Simulation summary

Within PBEsol+D3(BJ), CsRbZn2Sb2 [P-3m1] is found to have a volume of 32.0 Å³ per atom.
Within DFT-HSE06, rocksalt indium monotelluride (remark: without LO-TO splitting) is found to have a top optical phonon of 80 cm⁻¹.
Within DFT-r2SCAN, InGa2Al2Sb5 [#8] (remark: doubtful) is found to have a mean electron mass of 0.06 electron masses.
Within MACE-MPA-0 (machine-learned potential), CuAsS [#164] is found to have a volume of 19.9 Å³ per atom. Experimentally, CuAsS (Pnma) has a volume of 19.37 Å³/atom (diffraction).
Within optPBE-vdW, TaCu2 [#194] is found to have an energy of formation of 0.25 eV per atom.
Within PET-OMat-S (machine-learned potential), InAl3AsP3 [Amm2] is found to have a volume of 22.8 Å³ per atom.
Ta3In [Pm-3n] was studied in PET-OMAD-S (machine-learned potential), where its volume equals 18.1 Å³ per atom.
ordered MgSe0.25Te0.75 [#65] was studied in DFT (LDA) (remark: doubtful: the gap is so narrow that the bands may be crossed or inverted), where its theoretical band gap equals 0.14 eV.
SrCdIn [#12] was studied in DFT (LDA), where its density of states within about 0.2 eV of the Fermi level equals 0.476 states/eV per atom.
RbTlIn2Cl4 [#10] was studied in OFR2 (remark: doubtful), where its hole mass (harmonic mean over directions) equals 0.409 m_e.
NbTiGe2 [P2/m] was studied in r2SCAN+SOC, where its density of states within about 0.2 eV of the Fermi level equals 0.490 states/eV per atom and its mean Fermi velocity equals 4.692 10⁵ m/s.
Within PBEsol+SOC, FeMnNi [I4mm] (on the lattice of FePdNi) is found to have a density of states within about 0.2 eV of the Fermi level of 1.021 states/eV per atom, a largest spin moment on one atom of 3.179 μB and a largest orbital moment on one atom, in size of 0.053 μB.
Within DFT-r2SCAN, CaLa2InS [P4/mmm] is found to have an energy of formation of -1.11 eV per atom.
Within DFT (LDA), CsHO [#36] (-1.5% biaxial strain in the (001) plane) is found to have a lowest optical phonon at the zone centre (negative if imaginary) of 79.64 cm⁻¹.
MgMoCl6 [#148] was studied in DFT (LDA) (remark: doubtful: it includes the strain energy of another functional's geometry), where its energy of formation equals -1.40 eV per atom.
GeHfO4 [#65] was studied in SevenNet-0 (machine-learned potential), where its energy of formation equals -2.56 eV per atom.
ScZrZn2 [P4/mmm] was studied in DFT-PBEsol, where its elastic Debye temperature equals 333.4 K.
Within DFT-PBEsol, Mo3N2 [#166] is found to have a lowest optical phonon at the zone centre (negative if imaginary) of 119.0 cm⁻¹.
Within DFT-HSE06, Ti3VC2Sn2 [P3m1] is found to have a density of states within about 0.2 eV of the Fermi level of 0.405 states/eV per atom.
Within DFT-HSE06, nitratine (sodium nitrate) is found to have a lattice constant a of 5.105 Å, a lattice constant c of 16.83 Å, a density of 2.230 g/cm³, a mean distance to the nearest neighbour of 1.482 Å and a mean distance from Na to its 6 nearest neighbours of 2.416 Å. When NaNO3 (R-3c) is measured, a = 5.07, c = 16.829 Å (soda niter (calcite type), 298 K, X-ray diffraction) and the density is 2.257 g/cm³ (given as specific gravity).
Ba2AlNbO6 (barium aluminum niobate) [#225] (-1.2% uniaxial strain along [111]) was studied in PET-OMat-S+D3(BJ) (machine-learned potential), where its energy relative to the unstrained cell equals 1.749 meV/atom and its uniaxial stress, positive in tension equals -3.639 GPa.
SnSi6C [P-42m] (-1.2% biaxial strain in the (001) plane) was studied in MS2, where its energy relative to the unstrained cell equals 3.484 meV/atom and its mean in-plane stress, positive in tension equals -2.460 GPa.
Within DFT-PBEsol, InBSb2 [P-4m2] (+1.6% uniaxial strain along [001], other dimensions held) (remark: doubtful) is found to have a resistivity at 300 K of 73.7 μΩ cm.
Na2Mg2Si2O7 [#162] was studied in GW (G₀W₀@r2SCAN), where its theoretical smallest direct gap equals 7.095 eV.
InP [P42/mnm] was studied in DFT-HSE06, where its theoretical band gap equals 1.52 eV. As measured, InP (phase not stated) has a band gap of 1.35 eV (p-type layer).
Ba3CaS4 [P4/mmm] was studied in r2SCAN+D3(BJ), where its mean electron mass equals 0.46 electron masses.
BeOsPb [#107] was studied in MACE-MPA-0 (machine-learned potential), where its volume equals 16.5 Å³ per atom.
Within PBEsol+DMFT, MnCu2Al Heusler alloy [#225] is found to have a theoretical band gap of 0.00 eV. In the lab, it shows a band gap of 0 eV (Heusler, metallic, no gap).
ZrO2 (zirconia) [#137] was studied in HSE06+BSE, where its refractive index at 589 nm with excitons equals 2.310. When ZrO2 (tetragonal, P42/nmc) is measured, the refractive index is 2.05 (film, visible region, approximate).
Within DFT-PBEsol, Sr2ZnN2 [#12] (remark: without LO-TO splitting) is found to have a top optical phonon of 567 cm⁻¹.
Within DFT (LDA), Hf2Rh [#140] is found to have a theoretical band gap of 0.00 eV. Experiment gives Hf2Rh (Ti2Ni type, Fd-3m) a band gap of 0 eV (a metal, no gap).
MgY2Ag [#123] was studied in LDA+SOC, where its density of states within about 0.2 eV of the Fermi level equals 1.115 states/eV per atom and its mean Fermi velocity equals 2.357 10⁵ m/s.